Within r²SCAN+rVV10, TiPt2Cu (I4/mmm) is found to have a ΔH_f of -0.8 eV/atom. Within vdW-DF-cx, Pd3Se4 (R-3m) is found to have a ΔH_f of -0.3 eV/atom. monoclinic TaMoS4 (Pm) was studied in r²SCAN+D4, where its ΔH_f equals -1.1 eV/atom. Ti3InO (Cmcm) was studied in r²SCAN+rVV10, where its ΔH_f equals -1.3 eV/atom. triclinic Ag16Ga8Al8OSe31 (P1) was studied in DFT-r2SCAN, where its ΔH_f equals -0.7 eV/atom. rhombohedral Pb3As2 (R-3m) was studied in r²SCAN+rVV10, where its ΔH_f equals -0.1 eV/atom. Within DFT-r2SCAN, cubic YZn2 (Fd-3m) is found to have a ΔH_f of -0.4 eV/atom. Measurements on YZn2 (Imma) find a formation enthalpy of -143.8 kJ/mol (powder, 298 K, zinc vapour pressure by dew point). zinc-blende stannous telluride (no spin) was studied in HSEsol, where its ΔH_f equals 0.1 eV/atom. Experiment gives SnTe (Fm-3m) a formation enthalpy of -60.67 kJ/mol. triclinic Cu2HgO4 (P-1) was studied in DFT-r2SCAN, where its ΔH_f equals -0.5 eV/atom. Within DFT-r2SCAN, tetragonal SmNi2Zn9 (I4_1/amd) is found to have a ΔH_f of -0.3 eV/atom. Within r²SCAN+rVV10, monoclinic SrTeO4 (strontium tellurate) (P2_1/c) (no spin) is found to have a ΔH_f of -2.0 eV/atom. Within DFT-r2SCAN, SrNiSn2 (Cmcm) is found to have a ΔH_f of -0.5 eV/atom. Within DFT-r2SCAN, tetragonal Fe2Be (I4/mmm) is found to have a ΔH_f of 0.0 eV/atom. Within DFT-PBEsol, tetragonal Ti4AlBi2 (I4/mcm) is found to have a ΔH_f of -0.3 eV/atom. triclinic Ag2CdSnTe3S (P1) was studied in r²SCAN+rVV10, where its ΔH_f equals -0.3 eV/atom. Within r²SCAN+rVV10, Rb7O3 (P2/m) (no spin) is found to have a ΔH_f of -1.0 eV/atom. Ag8Hg4Ge3VO16 (Cm) was studied in DFT-r2SCAN, where its ΔH_f equals -0.9 eV/atom. Within DFT-r2SCAN, orthorhombic Ni5ZrO4(BO3)2 (Pnma) is found to have a ΔH_f of -2.0 eV/atom. cubic Y31TiAg32 (Im-3m) was studied in DFT (LDA), where its ΔH_f equals -0.3 eV/atom. trigonal La4P2I3 (P-3m1) was studied in r²SCAN+rVV10, where its ΔH_f equals -1.8 eV/atom. monoclinic BaW2O6 (C2/m) was studied in DFT-HSE06, where its ΔH_f equals -2.4 eV/atom. CaPdF4 (I4/mcm) was studied in PBE0, where its ΔH_f equals -2.8 eV/atom. rhombohedral Al2CS (R-3m) was studied in r²SCAN+rVV10, where its ΔH_f equals -0.7 eV/atom. Within r²SCAN+rVV10, BiScS3 (P21/m) is found to have a ΔH_f of -1.3 eV/atom.